First-principles data

formula; symmetry; case; theory; remark; result; experiment
omega-Ti; -; uniaxial [11̄00] strain of +2.4%; r²SCAN; -; mean strain normal to the load axis -0.557 %; -
CaCdAl4; F-43m; -; WC; -; mean density of states in a window of roughly ±0.2 eV centred on EF 0.496 states/eV per atom; -
delafossite CuAlO₂; R3̄m; biaxially strained by +1% in the (101̄0) plane; r²SCAN+rVV10; -; mean atomic volume 10.0 A^3/atom; unstrained CuAlO2 (R-3m): volume 10.04 Å³/atom (diffraction)
Si2CGe; Pmm2; -2.25% uniaxial strain along [010]; vdW-DF; -; mean atomic volume 16.4 A^3/atom; -
Li2YScSe4; P2/m; -; r²SCAN+D3(BJ)-ATM; -; E_form -1.92 eV atom⁻¹; -
Sc2YN3; Cmcm; -; r²SCAN; -; calculated Eg^dir 0.499 eV; -
AgInSb (silver indium antimonide); Ima2; -; rMGGAC; -; calculated band-gap energy 0.00 eV; -
CaF2-type CoSi₂; -; biaxially strained by +2% in the (001) plane; HSE06; -; "mean density of states in a window of roughly ±0.2 eV centred on EF 0.264 states/eV per atom; avg. Fermi velocity vF 9.556 10⁵ m/s; E_strain 7.050 meV per atom; mean in-plane stress σ∥ (positive = tensile) 4.632 GPa"; -
Zr3CN; R-3; -; r²SCAN; -; "phonon-limited in-plane resistivity ρab at room temperature 129.7 micro-ohm cm; phonon-limited resistivity along the c axis at room temperature 114.6 micro-ohm cm; electron-phonon mass enhancement parameter λ 0.897; electron mean free path λ (300 K) 1.544 nm"; -
MgZrPdCu intermetallic; F4̄3m; -; PET-OMat-S (machine-learned potential); -; compression modulus 109 GPa; -
CrB-type YGe; -; +1.6% biaxial strain in (001), no Poisson relaxation; PET-OMAD-S (machine-learned potential); without LO-TO splitting; highest Γ-point phonon frequency 199 1/cm; -
Cd3Be2Se2Te3; R3m; -; r²SCAN; -; E_form -0.50 eV atom⁻¹; -
Li₃PS₄; I4̄3m; -; HSE06; -; calculated band-gap energy 2.90 eV; -
Hf₄Ga₂CN; P3̄m1; -; HSE06; doubtful: it includes the strain energy of another functional's geometry; E_form -1.02 eV atom⁻¹; -
CaS₂ (calcium sulfide); Immm; -; PBEsol; doubtful: the gap is so narrow that the bands may be crossed or inverted; calculated Eg^dir 1.583 eV; -
α-quartz SiO₂; P3₂21; P = 8 GPa; r²SCAN; -; mean atomic volume 10.9 A^3/atom; SiO2 (P3221) at ambient pressure: volume 13.03 Å³/atom (diffraction)
ScRhS; F-43m; -; LDA; -; "Hill shear modulus 37.25 GPa; polycrystalline Young's modulus (Hill) 102.9 GPa; c11 179.1 GPa; c12 127.7 GPa; c44 47.79 GPa; Poisson's ratio νH in the Hill approximation 0.382"; -
Ca3SiO; Imma; -; LDA; doubtful: it includes the strain energy of another functional's geometry; E_form -1.68 eV atom⁻¹; -
Rb₂ICl; Amm2; -; HSEsol; -; compression modulus 12 GPa; -
TaVGe (tantalum vanadium germanide); I4/mmm; -; HSE06; -; calculated band-gap energy 0.00 eV; -
Ba₂P (barium phosphide); Fm3̄m; -; HSE06; -; "c44 9.18 GPa; Poisson's ratio νH in the Hill approximation 0.303; vL (polycrystal) 3.304 km/s; transverse acoustic velocity vT in polycrystalline form 1.756 km/s; θD from elastic constants 174.4 K"; -
Sr₂Au intermetallic; Cmce; fixed Ba₂Au cell; PET-MAD-S 1.6 (machine-learned potential); without LO-TO splitting; highest Γ-point phonon frequency 104 1/cm; -
Ti2Rh; I4/mmm; +1% biaxial strain in the (100) plane; AM05; -; "mean density of states in a window of roughly ±0.2 eV centred on EF 0.495 states/eV per atom; avg. Fermi velocity vF 3.972 10⁵ m/s; E_strain 2.657 meV per atom; mean in-plane stress σ∥ (positive = tensile) 2.997 GPa"; -
InAl₂PAs₂; Imm2; -; PBEsol; -; "unit-cell parameter a 4.064 Å; unit-cell parameter b 12.13 Å; cell length c 5.737 Å; calculated density 4.104 g/cm3; mean nearest-neighbour distance 2.423 Å; shortest In–neighbor distance in the first coordination shell 2.540 Å"; -